{"formula": "ZnSiS3", "sg": "#161", "case": "-1% axial strain in the [0001] direction", "xc": "PET-OMat-S (machine-learned potential)", "mean atomic volume [Å^3/atom]": 17}
{"formula": "AlGa2ScO6", "sg": "#146", "case": "+3% isotropic strain within the (0001) plane", "xc": "PBE", "remark": "doubtful", "strain energy [meV atom⁻¹]": 22.43}
{"formula": "TaNb5As2P4", "sg": "Imm2", "case": "+1% uniaxial strain along [001]", "xc": "PBEsol", "unit-cell parameter a [Å]": 3.332, "b-axis lattice constant [Å]": 3.361, "c lattice constant [Å]": 34.58, "mass density [g cm⁻³]": 7.885, "nearest-neighbor distance averaged over all atoms [Å]": 2.534, "smallest first-neighbour distance of tantalum [Å]": 2.526}
{"formula": "MnCo2Ti", "sg": "#225", "xc": "LDA", "remark": "doubtful", "density of electronic states g(E) within roughly 0.2 eV on either side of the Fermi level [states/eV per atom]": 0.581, "spin polarisation near the Fermi level [%]": 6.48}
{"formula": "MnNiC2O6", "sg": "R-3", "xc": "r2SCAN+rVV10", "remark": "doubtful: it includes the strain energy of another functional's geometry", "formation enthalpy [eV/atom]": -1.6}
{"formula": "Li2SbPO6", "sg": "#148", "xc": "vdW-DF-C09", "remark": "without LO-TO splitting", "ω_max(Γ) [cm^-1]": 776}
{"formula": "SnMg3Se2Te2", "sg": "#47", "xc": "PBEsol", "mean atomic volume [Å^3/atom]": 25}
{"formula": "TiN", "experiment": "formation enthalpy -336.6 kJ/mol, or -1.744 eV/atom (face-centred cubic, 298 K)", "xc": "PBE", "formation enthalpy [eV/atom]": -1.7}
{"formula": "CrCo2NiB4", "sg": "Pm", "xc": "r²SCAN", "density of electronic states g(E) within roughly 0.2 eV on either side of the Fermi level [states/eV per atom]": 0.488}
{"formula": "ZnCd2Se3", "sg": "#156", "xc": "PBEsol", "hole effective mass m_h* harmonically averaged over directions [m₀]": 0.186}
{"formula": "InLi5N2Te", "sg": "#123", "xc": "PET-OMat-S (machine-learned potential)", "remark": "without LO-TO splitting", "ω_max(Γ) [cm^-1]": 771}
{"formula": "Al3In5N4P4", "sg": "#156", "case": "+3% biaxial strain in (0001), no Poisson relaxation", "xc": "PBE", "nearest-neighbor distance averaged over all atoms [Å]": 2.250, "smallest first-neighbour distance of indium [Å]": 2.200, "longest center-to-vertex distance in the In coordination polyhedron [Å]": 2.500}
{"formula": "GaB4P5", "sg": "#8", "case": "+2.4% biaxial strain in (001), no Poisson relaxation", "xc": "PBEsol", "hole effective mass m_h* harmonically averaged over directions [m₀]": 0.313, "strain energy [meV atom⁻¹]": 15.99, "average in-plane normal stress (+ tensile, − compressive) [GPa]": 7.931}
{"formula": "gray Se", "case": "P = 6 GPa", "experiment": "Se (P3121) at ambient pressure: volume 26.10 Å³/atom (diffraction)", "xc": "LDA", "mean atomic volume [Å^3/atom]": 21}
{"formula": "Co7PdSi4", "sg": "#25", "xc": "PBEsol", "mass density [g cm⁻³]": 8.008, "nearest-neighbor distance averaged over all atoms [Å]": 2.297, "unit-cell parameter a [Å]": 3.644, "b-axis lattice constant [Å]": 4.810, "c lattice constant [Å]": 7.469, "average distance from the Pd site to its 11 nearest neighbors [Å]": 2.566}
{"formula": "Pd3Ni5", "sg": "#139", "xc": "PBE", "density of electronic states g(E) within roughly 0.2 eV on either side of the Fermi level [states/eV per atom]": 1.656, "spin polarisation near the Fermi level [%]": -80.57, "maximum atom-resolved spin moment [Bohr magnetons]": 0.855}
{"formula": "MoNb2TiN4", "sg": "#164", "case": "-1.5% isotropic strain within the (0001) plane", "xc": "rev-vdW-DF2", "density of electronic states g(E) within roughly 0.2 eV on either side of the Fermi level [states/eV per atom]": 0.365}
{"formula": "BaGeAs2", "sg": "#156", "xc": "PBE", "Fermi velocity averaged over the Fermi surface [10⁵ m/s]": 2.281}
{"formula": "Ni2Lu3Ge3", "sg": "#63", "xc": "PBE", "mean atomic volume [Å^3/atom]": 18}
{"formula": "Al2Te3", "sg": "#9", "xc": "LDA", "mean atomic volume [Å^3/atom]": 30}
{"formula": "Nb2TaTiN4", "sg": "#156", "case": "-3% isotropic strain within the (0001) plane", "xc": "PBEsol", "density of electronic states g(E) within roughly 0.2 eV on either side of the Fermi level [states/eV per atom]": 0.223, "strain energy [meV atom⁻¹]": 44.83, "average in-plane normal stress (+ tensile, − compressive) [GPa]": -24.80}
{"formula": "HfZr3O8", "sg": "C222", "xc": "SevenNet-l3i5 (machine-learned potential)", "remark": "without LO-TO splitting", "ω_max(Γ) [cm^-1]": 774}
{"formula": "Ni2Au", "sg": "#139", "case": "ferromagnetic (110) sheets with alternating magnetization", "xc": "PBEsol", "remark": "doubtful", "density of electronic states g(E) within roughly 0.4 eV on either side of the Fermi level [states/eV per atom]": 1.463}
{"formula": "ordered Sc0.5Al0.5N", "sg": "#164", "case": "+0.75% isotropic strain within the (0001) plane", "xc": "GLLB-SC", "calculated minimum direct band gap [eV]": 2.590}